DFT results

With DFT-HSE06, we obtain for tetragonal AgCd<sub>2</sub>AlSe<sub>4</sub> (I-42m, tetragonal) a calculated smallest direct gap of 1.861 eV, a shear modulus (Hill average) of 17.76 GPa, a Young's modulus (Hill average) of 47.94 GPa, an elastic constant C11 of 68.95 GPa, an elastic constant C12 of 45.78 GPa and an elastic constant C13 of 46.21 GPa.
With DD-r2SCANH, we obtain for PbH3Br (Cmc21) a calculated smallest direct gap of 5.564 eV.
Calculations on orthorhombic CaPb<sub>2</sub>Te<sub>3</sub> (Immm, orthorhombic) (+1% strain along the [010] axis, no transverse cell relaxation) with TASK yield a calculated smallest direct gap of 2.216 eV.
Calculations on monoclinic C<sub>4</sub>H<sub>4</sub>N<sub>8</sub>O<sub>2</sub> (P2<sub>1</sub>/c, monoclinic) with HSE06+D3(BJ) yield a calculated smallest direct gap of 3.599 eV.
With optB88-vdW, we obtain for tellurantimony (antimony tritelluride) ([11-20], [1-100] shear strain component = +1.2%) a calculated smallest direct gap of 0.148 eV.
With r2SCANh, we obtain for triclinic P<sub>8</sub>TeSe<sub>11</sub> (P1, triclinic) a calculated smallest direct gap of 2.400 eV.
Calculations on monoclinic Ag<sub>2</sub>ZnSiSSe<sub>3</sub> (Cm, monoclinic) with LAK yield a calculated smallest direct gap of 1.646 eV.
Calculations on rhombohedral Zn<sub>5</sub>Se<sub>4</sub>Te (R3m, rhombohedral) with DFT-HSE06 yield a calculated smallest direct gap of 1.480 eV.
Calculations on 87R-carborundum (R3m, rhombohedral) ([1-100] axis strained uniaxially by +0.75%) with DFT-HSE06 yield a calculated smallest direct gap of 4.078 eV, an energy relative to the unstrained cell of 0.890 meV/atom and a uniaxial stress, positive in tension of 3.692 GPa. In the lab, unstrained SiC (cubic, F-43m) shows a smallest direct gap of 6.0 eV (300 K).
With DFT-HSE06, we obtain for cubic magnesium iron hexahydride (Mg<sub>2</sub>FeH<sub>6</sub>) (Fm-3m, cubic) a calculated smallest direct gap of 4.268 eV and a median energy of the optical transitions of 8.630 eV.
Calculations on rhombohedral Sc<sub>6</sub>WO<sub>12</sub> (R-3, rhombohedral) (under biaxial strain of +2.4% in the (0001) plane) with DFT-HSE06 yield a calculated smallest direct gap of 4.750 eV and a mean in-plane stress, positive in tension of 6.941 GPa.
With DFT-r2SCAN, we obtain for wurtz-stannite Ag<sub>2</sub>CdSiS<sub>4</sub> a calculated smallest direct gap of 1.506 eV. Experimentally, Ag2CdSiS4 (Pmn21) has a band gap of 2.56 eV (powder, diffuse reflectance).
With DFT-HSE06, we obtain for monoclinic CaSn<sub>2</sub>O<sub>5</sub> (C2/c, monoclinic) a calculated smallest direct gap of 3.313 eV and a hole mass (harmonic mean over directions) of 1.980 m_e.
Calculations on Ge4SeTe3 (Pm) with LDA (VWN) yield a calculated smallest direct gap of 0.434 eV.
With DFT-HSE06, we obtain for monoclinic Cs<sub>2</sub>LaYO<sub>4</sub> (P2/m, monoclinic) a calculated smallest direct gap of 3.642 eV and a median energy of the optical transitions of 11.03 eV.
Calculations on tetragonal Mg<sub>2</sub>SnSiN<sub>4</sub> (I-42m, tetragonal) ([001] axis strained uniaxially by +1%) with DSH yield a calculated smallest direct gap of 3.749 eV and a median energy of the optical transitions of 9.357 eV.
Calculations on Cs2UO4 (Cmmm) (+1% uniaxial strain along [100]) with PBEsol+U yield a calculated smallest direct gap of 3.041 eV.
With HSE06+D3(BJ), we obtain for monoclinic TeSe<sub>2</sub> (P2<sub>1</sub>, monoclinic) a calculated smallest direct gap of 1.714 eV.
Calculations on rhombohedral Cs<sub>4</sub>CdIn<sub>2</sub>Cl<sub>12</sub> (R-3m, rhombohedral) with B3LYP yield a calculated smallest direct gap of 3.436 eV.
With GLLB-SC, we obtain for B4 magnesium selenide a calculated smallest direct gap of 4.998 eV. In experiments on MgSe (zincblende, F-43m), the band gap is 4.0 eV.
With r2SCANh, we obtain for AgNbO3 (R-3) a calculated smallest direct gap of 3.597 eV. Experiment gives AgNbO3 (Pbcm) a band gap of 2.8 eV (polycrystal, UV-vis absorption).
Calculations on monoclinic LaYTa<sub>2</sub>O<sub>8</sub> (P2, monoclinic) with DFT-HSE06 yield a calculated smallest direct gap of 5.800 eV and a median energy of the optical transitions of 10.39 eV.
With HSE06+D3(BJ), we obtain for monoclinic AsOF (P2<sub>1</sub>, monoclinic) (under biaxial strain of +0.5% in the (010) plane) a calculated smallest direct gap of 5.662 eV.
With DFT-HSE06, we obtain for monoclinic K<sub>2</sub>PbCd<sub>2</sub>Te<sub>4</sub> (C2/m, monoclinic) (+2% strain along the [100] axis, no transverse cell relaxation) a calculated smallest direct gap of 1.873 eV, an energy relative to the unstrained cell of 1.511 meV/atom and a uniaxial stress, positive in tension of 0.748 GPa.